Simulation summary

Calculations on monoclinic LiNiO2 (lithium nickel oxide) (C2/m, monoclinic) with r²SCAN+U+rVV10 yield a volume of 8.3 A^3/atom. Calculations on orthorhombic Ho3 N1 Zn1 (Pnma, orthorhombic) with DFT (r2SCAN) yield a volume of 20.6 A^3/atom. With r²SCAN+U+rVV10, we obtain for galaxite (manganese aluminate) a volume of 9.8 A^3/atom. With r²SCAN+rVV10, we obtain for orthorhombic ZrI2 (zirconium diiodide) (Pmn21, orthorhombic) a volume of 32.4 A^3/atom. When it is measured, the volume is 31.73 Å³/atom (diffraction). With hybrid DFT (HSE06), we obtain for monoclinic Cd1 O6 Sr2 W1 (P21/c, monoclinic) a volume of 13.6 A^3/atom. Calculations on orthorhombic N2 Ta1 Y1 (Pnma, orthorhombic) with DFT (r2SCAN) yield a volume of 12.5 A^3/atom. Calculations on Ba6IrAu (P21/m) (no spin) with DFT (r2SCAN) yield a volume of 45.7 A^3/atom. With DFT (r2SCAN), we obtain for cubic Hf3 O32 Sr24 Zr1 (Pm-3m, cubic) a volume of 17.4 A^3/atom. With DFT (r2SCAN), we obtain for monoclinic Nb5 S2 Se2 (C2/m, monoclinic) a volume of 18.0 A^3/atom. Calculations on orthorhombic B1 Ni2 Pt1 (Pnma, orthorhombic) with DFT (r2SCAN) yield a volume of 10.4 A^3/atom. Calculations on Zr3NbC4 (C2/m) with DFT-PBEsol yield a volume of 12.2 A^3/atom. Calculations on WNCl3 (P-1) with r²SCAN+D4 yield a volume of 25.2 A^3/atom. With DFT (r2SCAN), we obtain for tetragonal Ag1 In1 S4 Zn2 (I-4, tetragonal) a volume of 21.8 A^3/atom. Calculations on Zr12Nb4C15O (R3m) (no spin) with DFT (r2SCAN) yield a volume of 12.5 A^3/atom. Calculations on Cu16WMo7O32 (I222) with r²SCANh yield a volume of 14.8 A^3/atom. With DFT (r2SCAN), we obtain for tetragonal Cu3 Ni1 Ti8 (P4/mmm, tetragonal) a volume of 15.0 A^3/atom.